Simulation summary

CaSnO3 (space group C2/m) by PET-MAD-S 1.6 (machine-learned potential) → average volume per atom 14 Å^3/atom; vs observed: CaSnO3 (Pm-3m): volume 10.97 Å³/atom (diffraction)
BaCaIn2Al2Te8 (space group P422, tetragonal), -1% (001) biaxial strain by r²SCAN → average volume per atom 35 Å^3/atom
HfNbMo2 (space group Pm) by LDA → average volume per atom 17 Å^3/atom
LiPbSb (space group P4/nmm, tetragonal) by GGA-PBEsol → average volume per atom 25 Å^3/atom
Li2AlGaI8 (space group C2, monoclinic) by GGA-PBEsol → average volume per atom 39 Å^3/atom
Ti6InBi (space group Pm-3, cubic) by r2SCAN+rVV10 → average volume per atom 18 Å^3/atom
CuInGeTe3Se (space group P1) by HSE → average volume per atom 30 Å^3/atom
Mn3Ni2 (space group Immm) by GGA-PBEsol → average volume per atom 10 Å^3/atom
Pt3Al (space group Pm-3m), -1.6% biaxial strain in the (110) plane by r2SCAN-L → average volume per atom 15 Å^3/atom
TiAg2Al (space group Fm-3m) by GGA-PBEsol → average volume per atom 16 Å^3/atom
Ni3InN (space group Pm-3m, cubic) by GGA-PBEsol → average volume per atom 11 Å^3/atom
Ti3Zn2Ga (space group P4/mmm), +0.75% biaxial strain in the (001) plane by r2SCAN+SOC → average volume per atom 15 Å^3/atom
tantalum(IV) sulfide (space group R-3m, rhombohedral), -1.6% (0001) biaxial strain by r2SCAN+D3(BJ) → average volume per atom 19 Å^3/atom; vs observed: unstrained TaS2 (Fmm2): volume 35.06 Å³/atom (diffraction)
CsZn4BiAs2 (space group P4/mmm, tetragonal), at 2 GPa by GGA-PBEsol → average volume per atom 23 Å^3/atom
Hf2TiS3Se3 (space group P3m1, trigonal) by r2SCAN+D3(BJ) → average volume per atom 23 Å^3/atom
sphalerite zinc telluride, -1.6% [111] uniaxial strain by LDA → average volume per atom 28 Å^3/atom; vs observed: unstrained ZnTe (F-43m): volume 28.22 Å³/atom (diffraction)